Computed values

GGA-PBEsol predicts that rhombohedral ordered Mg0.25Zn0.75O (#160) (uniaxial [1-100] strain of +3%) has a mean electron effective mass of 0.18 m_e.
PBEsol+D3(BJ) predicts that zinc-blende GaP (#216) (-2% equibiaxial strain in (001)) has an energy relative to the unstrained cell of 7.470 meV/atom and a mean in-plane stress, positive in tension of -2.990 GPa.
PBE+SOC gives orthorhombic ordered Hf0.25Ti0.75Si2 (#21) (-3.6% equibiaxial strain in (001)) a density of states within about 0.4 eV of the Fermi level of 0.332 states/eV per atom.
GGA-PBEsol predicts that Fe4Pd (Fmmm) has a volume of 12.0 Å³/atom.
SevenNet-l3i5 (machine-learned potential) gives LiFe6SnGe3 (R3m) (-2.4% biaxial strain in the (0001) plane) a volume of 13.3 Å³/atom.
GGA-PBE predicts that rhombohedral GaAl3In4O12 (#146) has a formation energy of -2.06 eV/atom.
DFT-LDA predicts that monoclinic Cu2IrNiCo4 (#10) has a density of states within about 0.2 eV of the Fermi level of 1.326 states/eV per atom, a spin polarisation near the Fermi level of -47.77 % and a largest spin moment on one atom of 1.520 μB.
Stillinger-Weber (force field) gives Hg3ZnSeTe3 (R3m) a bulk modulus of 48 GPa.
DFT-LDA predicts that trigonal GaB3N2P2 (#156) has a mean electron effective mass of 0.33 m_e.
SevenNet-l3i5 (machine-learned potential) predicts that tetragonal ScGeSe2I (#119) (-0.8% equibiaxial strain in (001)) has a volume of 31.1 Å³/atom.
MACE-MPA-0 (machine-learned potential) gives CdZnSi2O6 (R3) a lowest optical phonon at the zone centre (negative if imaginary) of 82.87 cm⁻¹.
HSE03 gives cubic CoGe (under an applied pressure of 10 GPa) a calculated band gap of 0.00 eV. Experiment gives CoGe (P213) at ambient pressure a band gap of 0 eV (metallic, no gap).
GGA-PBEsol gives an atomically thin sheet of PbMgO2 (isotropic in-plane strain of +1.5%) (remark: doubtful) an ionization energy of 4.57 eV.
RPBE+D3 predicts that trigonal Ag2LiH6 (#150) has a density of states within about 0.2 eV of the Fermi level of 0.115 states/eV per atom.
MACE-MPA-0 (machine-learned potential) gives orthorhombic CoPtFe2 (#47) a volume of 12.9 Å³/atom.
HSE predicts that trigonal Gd2CF2 (#164) has a largest spin moment on one atom of 6.867 μB.
GGA-PBE gives rhombohedral Sn2CGe (#160) (-1.5% biaxial strain parallel to (10-10), zero out-of-plane strain) a calculated band gap of 0.00 eV.
HSE06@PBE predicts that orthorhombic ordered SnS1.5Se0.5 (#44) (uniaxial [100] strain of +2.4%) has a calculated smallest direct gap of 1.611 eV.
SevenNet-0+D3(BJ) (machine-learned potential) gives monoclinic Hf2Li6O7 (#15) (uniaxial [100] strain of -1.2%) a volume of 10.1 Å³/atom.
r²SCAN gives rhombohedral Nb2Ti2HfN5 (#160) (under uniaxial strain of -3% in the [11-20] direction, other dimensions fixed) a mean distance to the nearest neighbour of 2.141 Å, a shortest distance from N to its first shell of neighbours of 2.090 Å and a longest distance from N to its first shell of neighbours of 2.224 Å.
MACE-MPA-0 (machine-learned potential) gives monoclinic TiSiO4 (#5) a bulk modulus of 29 GPa.
GGA-PBEsol predicts that Na2CuBi (Fm-3m) (at 8 GPa) has a volume of 19.1 Å³/atom.
DFT-LDA gives Sn4Hf3GeN8 (Pm) a mean electron effective mass of 0.45 m_e.
GGA-PBEsol gives CdP2 (Pna21) a lattice constant a of 9.867 Å, a lattice constant b of 5.389 Å, a lattice constant c of 5.157 Å, a density of 4.224 g/cm³ and a mean distance to the nearest neighbour of 2.291 Å. Experimentally, it has a = 9.9, b = 5.408, c = 5.171 Å (diffraction, on the paper's own axes) and a density of 4.19 g/cm³ (α, single crystal, directly measured density).